{"compound": "BaZnIn₃ intermetallic", "space_group": "#107", "method": "isotropic Eliashberg theory in r2SCAN", "superconducting temperature by isotropic Eliashberg theory in r2SCAN [K]": 0.3}
{"compound": "LiBeAs", "space_group": "P4/nmm", "method": "DFT-r2SCAN", "volume [Å³/atom]": 14.4, "observed": "volume = 14.57 Å³/atom (diffraction)"}
{"compound": "chalcopyrite SnBeAs₂", "space_group": "#122", "method": "DFT-HSE06", "calculated band gap [eV]": 1.34}
{"compound": "rubidium indium oxide RbInO₂", "space_group": "#166", "method": "DFT-HSE06", "magnetic moment [μB/atom]": 0.00}
{"compound": "Heusler Pd2ZrAl", "space_group": "Fm-3m", "method": "DFT-r2SCAN", "volume [Å³/atom]": 16.6}
{"compound": "Cs3AlF6", "space_group": "Fm-3m", "method": "PBE0", "calculated least direct gap [eV]": 9.20, "density [g/cm³]": 4.41}
{"compound": "mercury beryllium telluride HgBeTe₂", "space_group": "#122", "method": "DFT-r2SCAN", "static dielectric constant": 15.1}
{"compound": "cubic double perovskite strontium aluminum niobate", "method": "DFT-r2SCAN", "magnetic moment [μB/atom]": 0.00}
{"compound": "CaCeHg₂ intermetallic", "space_group": "#225", "method": "DFT-r2SCAN", "magnetic moment [μB/atom]": 0.00}
{"compound": "cesium lead fluoride Cs₂PbF₆", "space_group": "#164", "method": "DFT-r2SCAN", "calculated band gap [eV]": 4.52}
{"compound": "barium tantalum nitride Ba₂TaN₃", "space_group": "#15", "method": "r2SCAN+rVV10", "shear modulus [GPa]": 32, "Young's modulus [GPa]": 84}
{"compound": "Cs₂GeF₆ (cesium hexafluorogermanate)", "space_group": "#164", "method": "r2SCAN, of the electrons alone, at long wavelengths", "refractive index": 1.477, "birefringence": 0.022}
{"compound": "L12 Al₃Lu", "method": "DFT-r2SCAN", "volume [Å³/atom]": 18.0}
{"compound": "KGaSi", "space_group": "P63/mmc", "method": "r2SCAN+rVV10", "lowest optical vibration [cm⁻¹]": 54, "highest vibration at Γ, with the longitudinal shift [cm⁻¹]": 401, "frequency of K in step with its own copies [cm⁻¹]": 108.9}
{"compound": "LiZnSb", "space_group": "P4/nmm", "method": "DFT-r2SCAN", "volume [Å³/atom]": 20.9}
{"compound": "tantalum nickel silicide Ta₄NiSi", "space_group": "#124", "method": "DFT-r2SCAN", "spin polarisation of the current, negative for the minority spin [%]": 0.0, "lowest plasma frequency of any direction [eV]": 2.08, "highest plasma frequency of any direction [eV]": 3.20, "resistivity times mean free path [10⁻¹⁶ Ω m²]": 20.3, "resistivity times mean free path, along the best axis [10⁻¹⁶ Ω m²]": 13.9, "resistivity times mean free path, along the worst axis [10⁻¹⁶ Ω m²]": 26.5}